Computed values

| compound | space group | system | experiment | method | remark | result |
|---|---|---|---|---|---|---|
| Sn2SeTe | - | 2D slab | - | LDA | - | CBM depth below vacuum 3.7 eV |
| rhombohedral nickel titanium trioxide (NiTiO3) | R32 | (0001) biaxial strain, ε = -3% | unstrained NiTiO3 (R-3): volume = 10.11 Å³/atom (diffraction) | PBEsol | not the ground state | volume 9 Å^3/atom |
| tetragonal Mg3Lu4Al | P4/mmm | (001) biaxial strain, ε = +2.4% | - | HSE06 | - | computed bandgap 0.0 eV |
| orthorhombic Ir3Co | Imm2 | parallel spins | - | LDA | - | net spin moment 0.5 μB/atom |
| orthorhombic CaCoIn2 | Cmcm | - | - | PBEsol+DMFT | - | largest screened d-shell local moment in the paramagnetic phase 0.429 μB; highest instantaneous on-site magnetic moment of the d electrons 1.417 μB; quasiparticle mass enhancement 1.510 |
| rhombohedral Sr3Bi2O8 | R-3m | - | - | evGW0@PBEsol | - | computed Eg (direct) 3.307 eV |
| SrBi2TiO6 | R3 | at 3 GPa | - | HSE06+BSE | - | ground-state direct-exciton binding energy 0.487 eV; lowest bright exciton energy 3.660 eV; index of refraction at 589 nm (excitons included) 2.644 |
| ScIn3N4 | P-43m | - | - | PBEsol | - | volume 15 Å^3/atom |